sederholmite (NiSe) was studied in PBEsol, where its mean atomic volume equals 15 Å³ per atom. Measurements on NiSe (P63/mmc) find a volume of 15.55 Å³/atom (diffraction).
Cd5SeTe4 (R3m) was studied in PBEsol, where its mean atomic volume equals 33 Å³ per atom.
Within SevenNet-l3i5 (machine-learned potential), Rh (Fm-3m) is found to have a mean atomic volume of 14 Å³ per atom. In the lab, Rh (Fm-3m) shows a volume of 13.75 Å³/atom (diffraction).
Within LDA, CoNiSi4 (C2/m) is found to have a mean atomic volume of 12 Å³ per atom.
Mo3MnAl2 (P4mm) was studied in MACE-MPA-0 (machine-learned potential), where its mean atomic volume equals 15 Å³ per atom.
Within MACE-MPA-0 (machine-learned potential), ZrNbCN (#160) is found to have a mean atomic volume of 12 Å³ per atom.
Within MACE-MPA-0 (machine-learned potential), CdBe4S3Se2 (#160) is found to have a mean atomic volume of 18 Å³ per atom.
Within PBE, the hafnium titanium tungsten oxide HfTiW2O8 (#1) is found to have a mean atomic volume of 11 Å³ per atom.
Si6Sn5Ge (#8) was studied in PBEsol, where its mean atomic volume equals 26 Å³ per atom.
Within PBE+D3, LiSrAl2InP4 (#111) is found to have a mean atomic volume of 24 Å³ per atom.
Within r2SCAN, Li2SnF6 (P-31m) is found to have a mean atomic volume of 11 Å³ per atom.
Within PBEsol, HfZr2GeO8 (#47) is found to have a mean atomic volume of 12 Å³ per atom.
LiScTeSe (#160) was studied in PBEsol, where its mean atomic volume equals 28 Å³ per atom.
Co3Pd intermetallic (#47) was studied in MEAM (force field), where its mean atomic volume equals 12 Å³ per atom.
K2Pb7 (P-3m1) was studied in PBE, where its mean atomic volume equals 36 Å³ per atom.
NiAu3 intermetallic (#12) was studied in EAM (force field), where its mean atomic volume equals 16 Å³ per atom.
PdAu7 intermetallic (#225) was studied in EAM (force field), where its mean atomic volume equals 17 Å³ per atom.
Within SevenNet-0 (machine-learned potential), ZrVMnOs (F-43m) is found to have a mean atomic volume of 15 Å³ per atom.
Within PBE+D3(BJ), MgSn2O3 (Cmc21) is found to have a mean atomic volume of 17 Å³ per atom.
Within PET-MAD-S 1.6+D3(BJ) (machine-learned potential), the indium aluminum gallium nitride InAl2Ga3N6 (#1) is found to have a mean atomic volume of 12 Å³ per atom.
ZnLa2P2Te (P-6m2) was studied in PET-OMat-S+D3(BJ) (machine-learned potential), where its mean atomic volume equals 32 Å³ per atom.
Within PBE, Hf6SnSiO16 (#12) is found to have a mean atomic volume of 12 Å³ per atom.
the titanium tin selenide TiSnSe4 (#12) was studied in PBE+D3(BJ), where its mean atomic volume equals 23 Å³ per atom.
Within LDA, Y2Sc6AlInN10 (#6) is found to have a mean atomic volume of 11 Å³ per atom.